Computed values

monoclinic TiZrHfSiO8 (P2, No. 3), +1% (100) biaxial strain
functional: r2SCAN
calculated band gap: 3.07 eV

trigonal AlGa2N3 (P3m1, No. 156)
functional: RPBE
calculated band gap: 2.39 eV
experiment: AlGa2N3 (alloy, P63mc): band gap = 4.09 eV (film, photoluminescence peak)